Compound	Space group	System	lab value	Functional	Remark	Result
rock-salt lithium bromide	-	-	band gap = 7.9 eV	vdW-DF	-	calculated band gap 5.56 eV
CoRhAl3	P3m1	-	-	DFT (r2SCAN)	-	density of states within about 0.2 eV of the Fermi level 0.664 states/eV per atom; shear modulus (Hill average) 75.58 GPa; Young's modulus (Hill average) 195.0 GPa; elastic constant C11 249.1 GPa; elastic constant C12 109.2 GPa; elastic constant C13 91.99 GPa
zinc-blende aluminium phosphide	F$\bar{4}$3m	+1% equibiaxial strain in (001), other strain components zero	-	DFT (r2SCAN)	doubtful: the result may have an error that comes from the set-up or the analysis	electron effective mass 0.34 m_e
MAX-phase Ti$_{2}$CGe	-	+3% (0001) biaxial strain	-	DFT (PBEsol)	-	volume 13.5 Å³/atom
LuAg$_{2}$	I4/mmm	-	-	PET-OMAD-S (machine-learned potential)	-	volume 19.7 Å³/atom
CuAu-ordered GaAlN2	P-4m2	+0.8% biaxial strain in the (001) plane	-	DFT (PBEsol)	-	hole mass (harmonic mean over directions) 0.512 m_e; shear modulus (Hill average) 111.0 GPa; Young's modulus (Hill average) 278.5 GPa; elastic constant C11 373.4 GPa; elastic constant C12 49.88 GPa
hexagonal zinc telluride	P6$_{3}$mc	at p = 6 GPa	ZnTe (P63mc) at ambient pressure: volume = 27.59 Å³/atom (diffraction)	DFT (PBEsol)	-	volume 25.4 Å³/atom
cubic boron nitride	-	-	highest zone-centre phonon = 1056 cm⁻¹ (zinc blende (cubic), Raman scattering)	DFT (PBEsol)	without LO-TO splitting	highest zone-center phonon 1051 cm-1
NbC	P63/mmc	-	NbC (face-centred cubic, Fm-3m): density = 7.82 g/cm³	DFT (PBEsol)	-	density 7.941 g/cm³; mean distance to the nearest neighbour 2.223 Å; lattice constant a 3.093 Å; lattice constant c 5.296 Å; mean distance from the C site to its 6 nearest neighbours 2.223 Å
Al4P3N	R3m	-	-	optB88-vdW	-	calculated smallest direct gap 0.544 eV
B3 zinc(II) oxide	-	at p = 5 GPa	ZnO (phase not stated) at ambient pressure: electron mass = 0.27 m_e (4 K)	DFT (PBEsol)	-	electron effective mass 0.13 m_e
B2 CaCd	-	-	-	PET-OMAD-S (machine-learned potential)	without LO-TO splitting	highest zone-center phonon 151 cm-1